Calculated properties

Ca4SbAsO (P4/nmm) was studied in r2SCAN+rVV10, where its volume equals 24 Å³/atom.
Within GGA-PBE, LiSc2Pd (Fm-3m) is found to have a volume of 19 Å³/atom.
Within r2SCAN meta-GGA, trigonal LiYZnBi2 (#156) is found to have a volume of 27 Å³/atom.
BeB4ON4 (R3m) was studied in r2SCAN meta-GGA, where its volume equals 6 Å³/atom.
Within r2SCAN+rVV10, orthorhombic boron trioxide (#19) is found to have a volume of 10 Å³/atom. In experiments on B2O3 (P3121), the volume is 9.05 Å³/atom (diffraction).
Within r2SCAN+rVV10, orthorhombic niobium tetrafluoride (#71) is found to have a volume of 13 Å³/atom.
Within HSE06 hybrid DFT, NaPF6 (R-3m) is found to have a volume of 12 Å³/atom. Experimentally, NaPF6 (Fm-3m) has a volume of 13.79 Å³/atom (diffraction).
monoclinic Na3Nb3O6(BO3)2 (#8) was studied in r2SCAN meta-GGA, where its volume equals 12 Å³/atom.
trigonal Tl3LuO4 (#156) was studied in HSE06+D3, where its volume equals 16 Å³/atom.
Within r2SCAN+rVV10, tetragonal ferrous oxide (#131) is found to have a volume of 11 Å³/atom. Experimentally, FeO (R-3m) has a volume of 10.05 Å³/atom (10 K, diffraction).
Within r2SCAN+rVV10, trigonal Gd2Y3P4 (#164) is found to have a volume of 24 Å³/atom.
tetragonal LaMnCoSi2 (#129) was studied in r2SCAN meta-GGA, where its volume equals 17 Å³/atom.
cubic Sr2ZnH6 (#225) was studied in r2SCANh, where its volume equals 12 Å³/atom.
Within r2SCAN meta-GGA, tetragonal ordered Na0.5Li0.5Cl (#92) is found to have a volume of 20 Å³/atom.
Within r2SCAN meta-GGA, HgF2 (P4/mmm) is found to have a volume of 15 Å³/atom. In the lab, HgF2 (Fm-3m) shows a volume of 14.17 Å³/atom (diffraction).
Within r2SCAN meta-GGA, triclinic Be3BrF5 (#1) is found to have a volume of 14 Å³/atom.
Within r2SCAN+rVV10, orthorhombic IrOF4 (#20) is found to have a volume of 13 Å³/atom.
orthorhombic KAuCO3 (#65) was studied in HSE06+D3, where its volume equals 15 Å³/atom.
Within r2SCAN meta-GGA, orthorhombic Zn2MnPI3 (#25) is found to have a volume of 31 Å³/atom.
Within r2SCAN meta-GGA, tetragonal Ba4Mg (#139) is found to have a volume of 57 Å³/atom.
orthorhombic Ag2BiTeI3 (#38) was studied in r2SCAN+D4, where its volume equals 35 Å³/atom.
Within r2SCAN meta-GGA, cubic Cu3Mg4ThO12 (#204) is found to have a volume of 10 Å³/atom.
orthorhombic BaZn2P2 (#62) was studied in r2SCAN meta-GGA, where its volume equals 21 Å³/atom. In the lab, BaZn2P2 (I4/mmm) shows a volume of 21.37 Å³/atom (diffraction).
orthorhombic Li5Ti3O8 (#22) was studied in r2SCAN+U, where its volume equals 9 Å³/atom.